Computed values

Formula  Space group  Method  Result  measured
zinc-blende beryllium selenide  -  r2SCAN meta-GGA  shear modulus 56.9 GPa; Young's modulus 138 GPa  -
monoclinic Lu2MnTiO6  P21/c  HSE06 hybrid DFT  calculated band gap 3.30 eV  -
double perovskite Ca2NiOsO6  -  r2SCAN meta-GGA  largest atomic moment 1.58 μB; magnetisation 0.00 T; size of the spin polarisation at Fermi level 100 %; lead of parallel spins over the best other order -60 meV per magnetic atom  saturation moment per atom = 0.048 μB (powder, 5 K, SQUID hysteresis loop to 5 T)
trigonal S (sulfur)  P3221  r2SCAN+rVV10  density 2.24 g/cm³; energy above competing phases 22 meV/atom; cohesive energy 3.03 eV/atom  S (Fddd): cohesive energy = 66 kcal/mol, or 2.86 eV per atom (heat of sublimation); S (S8 molecular solid, Fddd): density = 2.07 g/cm³ (298 K)
2H-molybdenum disulfide  P63/mmc  r2SCAN+rVV10  formation energy -0.99 eV/atom  formation enthalpy = -276.1 kJ/mol (molybdenite, C7, 298.15 K)
BaIn2P2  P63/mmc  r2SCAN+rVV10  density 5.14 g/cm³; energy above competing phases 6 meV/atom; cohesive energy 3.69 eV/atom  -
rhombohedral ZnAlSbTe  R3m  a learned potential, quasi-harmonic to first order, on a structure that the potential relaxed and DFT didn't  thermal expansion along c at 300 K by a learned potential 6.3 10⁻⁶/K  -
tetragonal La3Al2O7  I4/mmm  r2SCAN meta-GGA  tensile strain at the peak stress 18 %; ideal tensile strength along c 17.8 GPa  -
(100) monoclinic Pb2Ti3O8 surface  C2/m  r2SCAN+U  ionization potential 5.13 eV  -
monoclinic NaGa5O8  Cm  HSE06 hybrid DFT  magnetic moment 0.00 μB/atom  -
orthorhombic Sc2SnSb  Cmcm  optB86b-vdW  density 5.66 g/cm³; energy above competing phases 30 meV/atom; states at Fermi level 0.41 per eV per atom  -
high-temperature hexagonal barium aluminate  -  r2SCAN meta-GGA  bulk modulus 94 GPa  -
tetragonal HgCd2  I4/mmm  r2SCAN meta-GGA  formation energy 0.00 eV/atom  -
ZrAuIn  F-43m  r2SCAN meta-GGA  formation energy -0.61 eV/atom  -
orthorhombic Dy6InS4  Cmcm  r2SCAN meta-GGA  density 7.89 g/cm³; energy above competing phases -8 meV/atom; states at Fermi level 0.44 per eV per atom  -
orthorhombic Mn2CoSn  Imm2  PBEsol+DMFT at 600 K with a fixed double counting, paramagnetic  paramagnet's gap by DMFT 0.0 eV; largest instantaneous local moment along one axis by DMFT 3.54 μB; paramagnet's largest lasting local moment along one axis by DMFT 3.36 μB  -